First-principles data

formula  symmetry  method  remark  result  observed
low quartz (silica)  -  GGA-PBE  -  mean electronic relative permittivity 2.418; long-wavelength refractive index (mean over directions) 1.555; birefringence (extraordinary less ordinary index) 0.010  electronic permittivity 2.4 (α-quartz), refractive index 1.553 (quartz, at 589.3 nm, 293 K), size of the birefringence 0.009 (quartz (amethyst), single crystal)
HZO (HfZrO4)  Pban  GGA-PBEsol  -  mean electronic relative permittivity 5.367; long-wavelength refractive index (mean over directions) 2.317  -
KO3Br  R3m  PBEsol+D3(BJ)  -  mean electronic relative permittivity 2.923; long-wavelength refractive index (mean over directions) 1.710; birefringence (extraordinary less ordinary index) -0.137  refractive index 1.599 (trigonal, at 589 nm, along c)
hafnium titanate (HfTiO4)  P2/c  GGA-PBE  -  mean electronic relative permittivity 5.220; long-wavelength refractive index (mean over directions) 2.285  HfTiO4 (orthorhombic, Pbcn): refractive index 2.2 (film, at 550 nm, annealed, XPS Hf:Ti 0.38:0.62)
rubidium hexabromotellurate (Rb2TeBr6)  Fm-3m  r²SCAN  -  mean electronic relative permittivity 3.784; long-wavelength refractive index (mean over directions) 1.945; birefringence (extraordinary less ordinary index) 0.000  -
BST50 (BaSrTi2O6)  P4/mmm  GGA-PBE  -  mean electronic relative permittivity 6.554; long-wavelength refractive index (mean over directions) 2.560  Ba0.5Sr0.5TiO3 (alloy, Pm-3m): electronic permittivity 5.72 (298 K, square of refractive index, film deposited at 40% OMR, refractive index squared), refractive index 1.97 (film, at 800 nm)
Na4SeSO8  F222  r2SCAN+D3(BJ)-ATM  -  mean electronic relative permittivity 2.288; long-wavelength refractive index (mean over directions) 1.513  -
TiC2O6  C222  GGA-PBEsol  -  mean electronic relative permittivity 3.916; long-wavelength refractive index (mean over directions) 1.979  -
SnSiGe2O8  C2  r²SCAN  -  mean electronic relative permittivity 2.759; long-wavelength refractive index (mean over directions) 1.661  -
Si3Ge3N8  Pm  r²SCAN  -  mean electronic relative permittivity 4.382  -
rhombohedral antimony triiodide  -  PBE+D3(BJ)  -  mean electronic relative permittivity 7.581; long-wavelength refractive index (mean over directions) 2.753  electronic permittivity 5.3 (in the basal plane), refractive index 2.78 (at 589 nm, 298 K)
cubic strontium titanate  -  GGA-PBE  -  mean electronic relative permittivity 6.335; long-wavelength refractive index (mean over directions) 2.517; birefringence (extraordinary less ordinary index) 0.000  electronic permittivity 5.1 (cubic perovskite, single crystal, ellipsometry), refractive index 2.409 (cubic, at 589 nm, synthetic); SrTiO3 (phase not stated): size of the birefringence 0.001 (single crystal, 99% 18O-substituted, ferroelectric, approximate low-temperature maximum, zero field, rotating analyzer)
Y3BiO4SeS  Amm2  GGA-PBEsol  -  mean electronic relative permittivity 7.077; long-wavelength refractive index (mean over directions) 2.660  -
scandium tantalum niobium oxide (Sc2TaNbO8)  P2  GGA-PBE  -  mean electronic relative permittivity 5.246; long-wavelength refractive index (mean over directions) 2.290  -
sodium lithium selenide (Na3Li5Se4)  P-43m  r2SCAN+D3(BJ)  -  mean electronic relative permittivity 3.802; long-wavelength refractive index (mean over directions) 1.950; birefringence (extraordinary less ordinary index) 0.000  -
ZnCdSn2O6  R3  GGA-PBE  doubtful  mean electronic relative permittivity 5.019; long-wavelength refractive index (mean over directions) 2.240  -